Computed values

| crystal | space group | case | theory | V/N [Å^3/atom] | measured |
|---|---|---|---|---|---|
| Fe₁₀Ga₄Te₃ | No. 176 | - | r²SCAN | 15.6 | - |
| Sr₂HfTiO₆ | No. 7 | - | r²SCAN | 12.8 | - |
| Hf₄Te₅ | No. 194 | - | r²SCAN+D3 | 25.2 | - |
| Mg9ScZr8N18 | C2/m | - | r²SCAN | 11.4 | - |
| Li₅CoN₃ | No. 12 | - | r²SCAN | 9.0 | - |
| Cs₇AsS₂ | No. 71 | - | HSE06+D3 | 41.4 | - |
| Sb8O11 | Cm | - | r²SCAN+rVV10 | 18.0 | - |
| Nb₅Co | No. 65 | - | r²SCAN | 16.6 | - |
| La2Pd6B | R-3m | - | r²SCAN | 17.5 | - |
| LuAlO₃ perovskite | - | - | HSE06 | 9.9 | - |
| L12 TaCo3 | Pm-3m | - | r²SCAN | 11.8 | volume = 12.36 Å³/atom (diffraction) |
| Na4Mg2Sn6B9N9Se16 | P3m1 | - | r²SCAN+rVV10 | 18.5 | - |
| ScRhGe | No. 189 | - | r²SCAN | 16.4 | - |
| BiCu2SbS4 | Cm | - | r²SCAN+D4 | 21.3 | - |
| Fe₂₀Ge₃B₆ | No. 225 | - | r²SCAN | 10.7 | - |
| MgWN₂ | No. 187 | nonmagnetic calculation | r²SCAN | 9.8 | - |